Compound, Symmetry, Case, Functional, Remark, V/N [Å³/atom], expt.
Al6CuIrMo, I4mm, -, PET-OMat-S (machine-learned potential), -, 17.3, -
Pb3S4Zn, R-3m, at 2 GPa, MACE-MPA-0+D3(BJ) (machine-learned potential), -, 22.5, -
Mg5Pb, R32, -, PET-OMAD-S (machine-learned potential), -, 23.2, -
Ag6Au5Sn3, P3m1, -, PBEsol, -, 18.6, -
Co4GdGe2Sn4, Fmm2, -, PBE+U, -, 17.9, -
hafnium disilicide (HfSi2), Immm, -, PBEsol, -, 15.7, HfSi2 (Cmcm): volume = 16.23 Å³/atom (diffraction)
AsBrMg2, R3m, -, PBE+D3(BJ), -, 27.9, -
MgO3Zn2, Cm, +2% biaxial strain in the (001) plane, PBE, -, 12.6, -
C2HfSiTa2, P-3m1, -, PBEsol, -, 13.3, -
Al3Ga2InN6, P3m1, -1.6% biaxial strain in the (11-20) plane, MACE-MPA-0 (machine-learned potential), -, 11.6, -
SrPbTi2O6, Fm-3m, +1% biaxial strain in the (001) plane, PBEsol, -, 12.1, -
CdZn5O6, Cm, -, PET-MAD-S 1.6 (machine-learned potential), -, 12.4, -
Rh2O3(II)-type gallia, -, -, PBEsol, -, 9.5, "Ga2O3 (C2/m): volume = 10.44 Å³/atom (273 K, diffraction)"
AlCu2Ti3, Pmmn, -, EAM (force field), doubtful: it relaxed to a cell whose proportions differ from the given one's by over 8%, 15.6, -
C4GeSi4Sn, P3m1, -2% biaxial strain in the (10-10) plane, GFN1-xTB (tight binding), -, 13.2, -
Sr2TiNbO6, P4/mmm, +1% biaxial strain in the (001) plane, PBEsol, -, 12.6, -
Al7As6P, Imm2, +0.5% biaxial strain in the (001) plane, PET-OMat-S (machine-learned potential), -, 23.3, -
tetragonal CaTiO3, I4/mcm, -1.2% biaxial strain in the (001) plane, PBEsol, -, 10.8, "unstrained CaTiO3 (I4/mcm): volume = 11.76 Å³/atom (298 K, diffraction)"
CdZnSe2, P3m1, -, PBEsol, -, 25.1, -
Sb, Pm-3m, -, SCAN, -, 29.1, volume = 31.55 Å³/atom (diffraction)
Co3O6PdPt2, C2/m, -2.4% biaxial strain in the (001) plane, PET-OMat-S (machine-learned potential), -, 10.1, -
rock-salt erbium monoantimonide, Fm-3m, -, PBE, -, 30.4, volume = 28.46 Å³/atom (diffraction)
wadsleyite (dimagnesium silicate), Imma, +0.5% uniaxial strain along [001], PBEsol, -, 9.7, unstrained Mg2SiO4 (Imma): volume = 9.61 Å³/atom (diffraction)
AlInMgO4, Imma, -2% uniaxial strain along [001], SevenNet-0+D3(BJ) (machine-learned potential), -, 11.3, -